Q: What does r2SCAN give for Mg2SeTe (space group R-3m, No. 166) (at 4 GPa)?
A: The lattice constant a is 3.955 Å, the lattice constant c is 19.40 Å, the density is 4.838 g/cm³, the mean distance to the nearest neighbour is 2.767 Å, the shortest distance from Te to its first shell of neighbours is 2.864 Å and the longest distance from Te to its first shell of neighbours is 2.864 Å.

Q: What does r2SCAN give for InB3N4 (space group P-43m, No. 215) (+1% biaxial strain in the (111) plane)?
A: The lattice constant a is 4.029 Å, the density is 5.160 g/cm³, the mean distance to the nearest neighbour is 1.698 Å, the shortest distance from In to its first shell of neighbours is 1.975 Å, the longest distance from In to its first shell of neighbours is 1.977 Å and the strain normal to the (111) plane is -0.687 %.

Q: What does r2SCAN give for CaGe (space group Cmcm, No. 63) (+1.5% biaxial strain in the (001) plane)?
A: The lattice constant a is 4.624 Å, the lattice constant b is 10.94 Å, the lattice constant c is 3.984 Å, the density is 3.716 g/cm³, the mean distance to the nearest neighbour is 2.855 Å and the shortest distance from Ge to its first shell of neighbours is 2.586 Å.
Experimentally, CaGe (Cmcm) has a = 4.57, b = 10.832, c = 3.998 Å (single crystal, 200 K, single-crystal X-ray diffraction, on the paper's own axes).

Q: What does r2SCAN give for Nowotny–Juza MgLiAs?
A: The lattice constant a is 6.157 Å, the density is 3.021 g/cm³, the mean distance to the nearest neighbour is 2.666 Å and the mean distance from Mg to its 4 nearest neighbours is 2.666 Å.
In the lab, it shows a = 6.19 Å (experimental value quoted from Pearson's Handbook).

Q: What does HSE06 give for Ga4C3 (space group R-3m, No. 166) (-0.8% biaxial strain in the (0001) plane)?
A: The lattice constant a is 3.346 Å, the lattice constant c is 26.37 Å, the density is 6.137 g/cm³, the mean distance to the nearest neighbour is 1.998 Å, the shortest distance from Ga to its first shell of neighbours is 1.960 Å and the longest distance from Ga to its first shell of neighbours is 2.187 Å.

Q: What does HSE06 give for GaAgSeTe (space group Cc, No. 9)?
A: The lattice constant a is 8.775 Å, the lattice constant b is 8.779 Å, the lattice constant c is 7.173 Å, the density is 5.714 g/cm³, the mean distance to the nearest neighbour is 2.545 Å and the β of the conventional cell is 126.1 °.

Task: estimate the r2SCAN result for In4TaHf (space group P4/mmm, No. 123).
Answer: lattice constant a 4.280 Å, lattice constant c 7.308 Å, density 10.16 g/cm³, mean distance to the nearest neighbour 2.919 Å, shortest distance from Ta to its first shell of neighbours 3.026 Å and longest distance from Ta to its first shell of neighbours 3.084 Å

Q: What does r2SCAN give for Cu5Ag (space group P4/mmm, No. 123) (+0.75% uniaxial strain along [110])?
A: The lattice constant a is 2.682 Å, the lattice constant c is 10.40 Å, the density is 9.448 g/cm³, the mean distance to the nearest neighbour is 2.520 Å, the shortest distance from Cu to its first shell of neighbours is 2.486 Å and the longest distance from Cu to its first shell of neighbours is 2.737 Å.